crystal, space group, system, functional, remark, volume [Å³/atom], lab value
Sc2Re2BC2, P1, -, HSE03, -, 12.9, -
Ca5Ga2P4, Cmce, -, DFT-PBEsol, -, 26.2, -
SAsF3, Pnma, -, rev-vdW-DF2, doubtful: it relaxed to a cell whose proportions differ from the given one's by over 8%, 21.1, -
TiSn2PtTe8, Cm, -, r2SCAN+rVV10, -, 29.3, -
W2FeB2, P4/mbm, -, SevenNet-0 (machine-learned potential), -, 10.6, -
hafnium trisulphide, P21/m, -, DFT (LDA), -, 18.8, -
FePt6Ni, P4/mmm, +3% equibiaxial strain in (001), MACE-MPA-0 (machine-learned potential), -, 15.1, -
AgRuNi2C, P4/mmm, -, DFT-HSE06, -, 11.7, -
C4H6O2Te2, P-1, -, r2SCAN+rVV10, -, 12.9, -
Ti3Pd2PtIn3, P-62m, "ε_[0001] = +1.2%, uniaxial", DFT-HSE06, -, 17.6, -
LuOH, F-43m, -, PBEsol+D3(BJ), -, 11.0, -
HfTi7O16, P1, "ε_[001] = +2%, uniaxial", DFT-r2SCAN, -, 11.1, -
Rb2PbTe2, Ibam, +0.75% biaxial strain in the (001) plane, DFT-PBEsol, -, 45.9, -
In3BP4, Imm2, -, DFT-r2SCAN, -, 22.9, -
ScCr5, C2/m, -, DFT-HSE06, -, 12.5, -
bismuth oxyselenide, I4/mmm, "ε_[100] = -1.6%, uniaxial", PET-OMat-S (machine-learned potential), -, 18.9, unstrained Bi2O2Se (I4/mmm): volume 18.49 Å³/atom (diffraction)
AlB2-type tantalum diboride, P6/mmm, "ε_[11-20] = +3.6%, uniaxial", WC, -, 9.2, unstrained TaB2 (P6/mmm): volume 8.93 Å³/atom (diffraction)
MoP2, C2/m, -, MS1, -, 14.5, -
BaPtCdGa2, I-4m2, "ε_[110] = -0.75%, uniaxial", DFT-PBEsol, -, 22.3, -
Mo2W2S7Te, P3m1, -, HSE06+D3, -, 18.6, -
CsRbPtC2, P3m1, -, r2SCAN+rVV10, -, 27.2, -
Pt7Co, Fm-3m, -, optB86b-vdW, -, 14.9, -
Rb2MnBr4, I4/mmm, -, DFT-PBEsol, not the ground state, 33.4, -
W3Mo2Ru5, P4/mmm, -, r2SCAN+D3(BJ), -, 14.5, -
tetrafluoroethene, P21/c, at p = 6 GPa, HSE06+D3, -, 10.0, -
MgCoGaO4, Imma, -, DFT-PBEsol, -, 9.6, -
C2H5Cl, P21/c, -, DFT (LDA), -, 8.6, "volume 11.05 Å³/atom (120 K, diffraction)"
NaCuS, Cmcm, -, DFT-PBEsol, -, 17.6, -
Ru2VO6, P42/mnm, -, DFT-HSE06, -, 10.0, -
YZnSn, P63/mmc, +1% equibiaxial strain in (0001), DFT-r2SCAN, -, 22.7, -
anti-Ruddlesden–Popper Ca4As2O, I4/mmm, +0.75% biaxial strain in the (100) plane, DFT-PBEsol, -, 22.5, -
AlGa5N5As, P3m1, -, rev-vdW-DF2, -, 13.1, -